cubic SrVO3 in Pm-3m (+2.25% shear strain between [110] and [001]) was studied in PBEsol+DMFT, where its calculated band gap equals 0.00 eV.
Within r2SCAN, Ga<sub>3</sub>P<sub>2</sub>As in Immm is found to have a theoretical density of 5.486 g/cm³, an average nearest-neighbor distance ⟨d<sub>NN</sub>⟩ of 2.539 angstrom, a unit cell dimension a of 3.628 angstrom, a b lattice parameter of 5.204 angstrom, a length of lattice vector c of 11.09 angstrom and a mean Ga-site bond distance (CN = 6) of 2.596 angstrom.
Within LDA, CrFeIr2 in Pmmm is found to have a Θ<sub>D</sub> (elastic) of 492.0 K.
Within HISS, Ta5CoRu5Pt in Imm2 (+6.75% shear strain between [010] and [001]) is found to have a calculated band gap of 0.00 eV.
Within r²SCAN0, Rb3ReO4 in Imm2 is found to have a calculated band gap of 4.08 eV.
TaPb2 in Fddd (+1% uniaxial strain along [010]) was studied in vdW-DF2, where its N(E) within ~0.4 eV of E<sub>F</sub> equals 0.563 states/eV per atom.
Within HSE06, the Y-Pt-Ga compound Y<sub>4</sub>PtGa<sub>3</sub> in Imm2 is found to have a N(E) within ~0.2 eV of E<sub>F</sub> of 0.451 states/eV per atom.
the Pd-Ni compound PdNi<sub>5</sub> in P-62m (with the lattice vectors of MnNi<sub>5</sub>) was studied in LDA, where its magnetic moment equals 0.58 Bohr magnetons per atom.
Within r²SCAN+SOC, the Ti-Co-Cu-Zn compound TiCoCuZn in F-43m is found to have a magnetic moment of 0.38 Bohr magnetons per atom.
the gallium aluminum arsenide GaAlAs<sub>2</sub> in P-4m2 (+1.8% [100]/[001] shear strain) was studied in GW (G0W0 from PBE), where its calculated band gap equals 1.70 eV.
the Co-Ag-Cu compound Co<sub>2</sub>AgCu<sub>3</sub> in P4/mmm was studied in PBEsol (remark: without LO-TO splitting), where its highest Γ-point phonon frequency equals 269 cm⁻¹.
BeHgZn2Te2Se2 in P1 was studied in PBEsol, where its hole effective mass m<sub>h</sub>* harmonically averaged over directions equals 0.207 m_e.
the potassium calcium titanium oxide KCaTi<sub>2</sub>O<sub>6</sub> in P4/mmm was studied in r2SCAN, where its theoretical density equals 3.816 g/cm³, its average nearest-neighbor distance ⟨d<sub>NN</sub>⟩ equals 2.101 angstrom, its unit cell dimension a equals 5.513 angstrom, its length of lattice vector c equals 3.878 angstrom and its mean Ti-site bond distance (CN = 6) equals 1.947 angstrom.
Ir2GaB2 in I4/mmm was studied in PET-OMAD-S (machine-learned potential) (remark: without LO-TO splitting), where its highest Γ-point phonon frequency equals 654 cm⁻¹.
the titanium nickel sulfide Ti<sub>3</sub>NiS<sub>6</sub> in R-3 (under biaxial strain of -0.8% in the (0001) plane) was studied in r2SCAN, where its unit cell dimension a equals 5.836 angstrom, its length of lattice vector c equals 17.00 angstrom, its theoretical density equals 3.921 g/cm³, its average nearest-neighbor distance ⟨d<sub>NN</sub>⟩ equals 2.381 angstrom, its distance from sulfur to the closest atom in its first coordination shell equals 2.368 angstrom and its maximum first-shell S–neighbour separation r<sub>max</sub> equals 2.448 angstrom. Experimentally, unstrained Ti3NiS6 (R-3) has a = 5.88, c = 16.98 Å (diffraction).
Mo2Pd2GeSi in Pmc21 was studied in PBEsol, where its N(E) within ~0.4 eV of E<sub>F</sub> equals 0.767 states/eV per atom, its shear modulus (VRH average) equals 73.41 GPa, its Young's modulus E in the Hill approximation equals 198.4 GPa, its polycrystalline Poisson's ratio ν (Hill average) equals 0.351, its aggregate compressional wave velocity V<sub>P</sub> equals 5.746 km/s and its S-wave velocity of the polycrystalline material equals 2.751 km/s.